Calculated properties

LAK gives Ba2SrRhSe6 (Fm-3m) a magnetic moment of 0.28 μB/atom. DFT (PBEsol) predicts that PtNi5Si6 (Pmm2) has a density of states within about 0.4 eV of the Fermi energy of 0.279 states/eV per atom. DFT (PBEsol) predicts that kesterite Cu2ZnGeS4 has a cell length a of 5.271 Å, a c of 10.48 Å, a mass per unit volume of 4.486 g/cm3 and a mean distance to the closest neighbouring atom of 2.268 Å. Experimentally, Cu2ZnGeS4 (I-4) has a = 5.342, c = 10.51 Å (X-ray diffraction). Experimentally, Cu2ZnGeS4 (orthorhombic, Pmn21) has a density of 4.35 g/cm³. vdW-DF gives Au3Ag (I4/mmm) a mean atomic volume of 19.3 A^3/atom. DFT (PBEsol) predicts that Mg3MoN4 (Pmn21) (remark: doubtful) has a hole conductivity effective mass (directional harmonic mean) of 1.662 m_0. r2SCAN meta-GGA gives Y2Mn3CoGe4 (P-4m2) a formation energy from the elements of -0.58 eV/atom. DFT (PBEsol) gives RuSi2 (P4/mmm) a mass per unit volume of 6.144 g/cm3, a mean distance to the closest neighbouring atom of 2.373 Å, a cell length a of 2.848 Å, a c of 5.238 Å and a mean Ru-site bond distance (CN = 8) of 2.489 Å. r2SCAN meta-GGA predicts that Zr2MnIn (P4/mmm) has a formation energy from the elements of -0.16 eV/atom. SevenNet-0 (machine-learned potential) predicts that HgBe7S5Se3 (P3m1) has a mean atomic volume of 16.8 A^3/atom. evGW@r²SCAN predicts that Ag3ClI2 (Imm2) has a theoretical smallest valence-to-conduction band gap at the same k-point of 2.987 eV. r2SCAN meta-GGA predicts that HfZr2CoNi2Al3 (Amm2) (+1% biaxial strain parallel to (001)) has a density of states within about 0.2 eV of the Fermi energy of 0.633 states/eV per atom, a strain-induced change in total energy of 2.269 meV per atom and an average in-plane stress (tensile positive) of 2.291 GPa. PBEsol+D3(BJ) gives AgCu2AsSe4 (I-42m) a density of states within about 0.2 eV of the Fermi energy of 0.145 states/eV per atom. CHGNet 0.3.0 (machine-learned potential) predicts that Ba2Fe2OSe2Cl2 (I4/mmm) has a B_0 of 58 GPa. vdW-DF-C09 gives Pb4HgTe5 (I4/mmm) a theoretical energy band gap of 0.00 eV. rev-vdW-DF2 predicts that Ti2N2BrI (Pmm2) has an arithmetic mean of the Voigt and Reuss shear moduli of 31.63 GPa, an E_VRH of 76.80 GPa and a Poisson's ratio (Hill) of 0.214. SOGGA predicts that Ba2IrAl (R3m) has a density of states within about 0.2 eV of the Fermi energy of 0.967 states/eV per atom and an average v_F of 2.353 10⁵ m/s. SevenNet-0 (machine-learned potential) predicts that Ta7Mo (P4/mmm) has a formation energy from the elements of -0.08 eV/atom. r2SCAN meta-GGA predicts that BaNi4O7 (P6_3/m) has a density of states within about 0.4 eV of the Fermi energy of 0.306 states/eV per atom, a spin polarization P close to the Fermi level of -98.03 % and a maximum spin magnetic moment on a single atom of 1.659 Bohr magnetons. PET-OMat-S (machine-learned potential) gives Au2Ni2SnBi (Cmcm) a frequency of the lowest Γ-point optical mode (negative values denote imaginary frequencies) of -25.76 cm^-1. HSE06 hybrid DFT predicts that Cu2GaAlS4 (I-4) has a theoretical energy band gap of 2.63 eV. r2SCAN meta-GGA predicts that YAgSe2 (C2/m) (-3% biaxial strain parallel to (100)) has a mean atomic volume of 25.2 A^3/atom. r2SCAN meta-GGA predicts that BaLa2FeS5 (I4/mcm) (alternating spin-up and spin-down (101) planes) has a mean atomic volume of 24.2 A^3/atom. DFT-LDA predicts that MnPd3Cu4 (Immm) (remark: doubtful: it includes the strain energy of another functional's geometry) has a formation energy from the elements of -0.04 eV/atom. r2SCAN meta-GGA gives Ge5Si5C2 (Cm) (+1.6% uniaxial strain along [010]) a maximum distance from Si to its first-shell neighbors of 2.475 Å and an average Poisson strain of -0.311 %. DFT (PBEsol) predicts that CaRh5 (P6/mmm) has a density of states within about 0.2 eV of the Fermi energy of 1.432 states/eV per atom. HSE06+D3 gives C3H7PO2 (P-1) (3 GPa) a theoretical smallest valence-to-conduction band gap at the same k-point of 5.337 eV and a hole conductivity effective mass (directional harmonic mean) of 1.758 m_0. DFT-LDA predicts that TiRh4Zn2Ge (P4/mmm) has a density of states within about 0.2 eV of the Fermi energy of 0.315 states/eV per atom. rev-vdW-DF2 predicts that NbTi2SSe5 (P3m1) (+1% biaxial strain parallel to (0001)) has a theoretical energy band gap of 0.00 eV. SevenNet-0 (machine-learned potential) gives Be4CdS5 (P3m1) (remark: without LO-TO splitting) a top zone-centre optical mode of 632 cm^-1. HSE06 hybrid DFT predicts that Au3Cu4In2 (C2/m) has a mean atomic volume of 15.9 A^3/atom. r2SCAN meta-GGA gives Pd2AgCu2In (P-6m2) a cell length a of 4.373 Å, a c of 5.511 Å, a mass per unit volume of 10.24 g/cm3, a mean distance to the closest neighbouring atom of 2.601 Å, a shortest In nearest-neighbour distance of 2.525 Å and a maximum distance from In to its first-shell neighbors of 2.875 Å. HSE06 hybrid DFT predicts that Sr2Ni4Mg3Zn3 (P6/mmm) (remark: doubtful: it includes the strain energy of another functional's geometry) has a configurational energy (Cmmm ordering taken as zero) of 9.991 meV per atom.